Calculated properties

hexagonal copper silicide (Cu5Si) (space group P-62m, #189), -3% strain along [11-20], no Poisson relaxation
functional: DFT-PBEsol
remark: without LO-TO splitting
highest zone-center phonon frequency: 309 cm⁻¹

tetragonal intermetallic Co4Zn (space group I4/m, #87), under 12 GPa pressure
functional: DFT-r2SCAN
lowest optical phonon at the zone centre (negative if imaginary): 207.0 cm⁻¹

layered perovskite Sr2TiO4, [100], [001] shear strain component = +4.5%
functional: HISS
calculated band gap: 4.2 eV
lab value: unstrained Sr2TiO4 (I4/mmm): band gap = 3.52 eV (powder, 295 K, diffuse reflectance)

rhombohedral CoIr3Sb4Te4 (space group R3, #146), +2.4% biaxial strain parallel to (0001), zero out-of-plane strain
functional: DFT-HSE06
calculated smallest direct gap: 1.387 eV
energy relative to the unstrained cell: 21.96 meV/atom
mean in-plane stress, positive in tension: 6.402 GPa

trigonal intermetallic Ta4W2Mo3 (space group P-3m1, #164)
functional: EAM (force field)
lowest optical phonon at the zone centre (negative if imaginary): 85.40 cm⁻¹

tetragonal intermetallic Ti3MoAl2 (space group P4/mmm, #123), lattice fixed to that of Ti3MoGa2
functional: DFT-r2SCAN
remark: doubtful
resistivity times mean free path, ρλ (along c): 34.15 10⁻¹⁶ Ω m²

rhombohedral scandium yttrium gallium nitride (Sc2YGaN4) (space group R3m, #160), lattice fixed to that of Sc2InGaN4
functional: DFT-r2SCAN
remark: without LO-TO splitting
highest zone-center phonon frequency: 681 cm⁻¹

Ag4Zn2InGa (space group Cmmm), -0.75% uniaxial strain along [001]
functional: DFT-r2SCAN
longest distance from Zn to its first shell of neighbours: 2.936 Å
mean transverse strain: 0.282 %